Calculated properties

We ran MS-PBEl on PdPt₂Fe₃ (P4/mmm, #123) (spin-parallel state) and found that its density of states within about 0.4 eV of the Fermi level is 0.619 states/eV per atom, its spin polarisation near the Fermi level is -44.63 % and its largest spin moment on one atom is 3.098 μB.
When Rh₃IrMo₈Nb₄ (Cm, #8) ((001) biaxial strain, ε = +1.5%) is calculated with SevenNet-0 (machine-learned potential), the volume is 16.4 Å³/atom.
We ran WC on Pd₂SnTe₃Se₃ (P3m1, #156) and found that its density of states within about 0.2 eV of the Fermi level is 0.479 states/eV per atom.
We ran r2SCAN meta-GGA on ordered Sn₀.₅Ge₀.₅S (R3̄m, #166) and found that its volume is 22.0 Å³/atom.
When MnCuO₂ (P1̄, #2) ((001) biaxial strain, ε = -2%) is calculated with r2SCAN meta-GGA, the hole mass (harmonic mean over directions) is 2.051 m_e, the largest spin moment on one atom is 3.671 μB, the energy relative to the unstrained cell is 6.635 meV/atom and the mean in-plane stress, positive in tension is -4.370 GPa. Measurements on unstrained MnCuO2 (triclinic, magnetically ordered, P-1) find an ordered moment of 3.05 μB (powder, for Mn, earlier neutron diffraction).
When Hf5TiC2N4 (C2/m) (+1.5% biaxial strain in the (001) plane) is calculated with r2SCAN meta-GGA, the lattice constant a is 16.77 Å, the lattice constant b is 3.237 Å, the lattice constant c is 5.517 Å, the density is 12.01 g/cm³, the mean distance to the nearest neighbour is 2.243 Å and the shortest distance from C to its first shell of neighbours is 2.218 Å.
We ran HSE06@PBE on AlYN₂ (C2/m, #12) and found that its theoretical band gap is 2.25 eV.
When NbTi₂SiGe₅ (C2, #5) is calculated with PET-OMAD-S (machine-learned potential), the volume is 15.3 Å³/atom.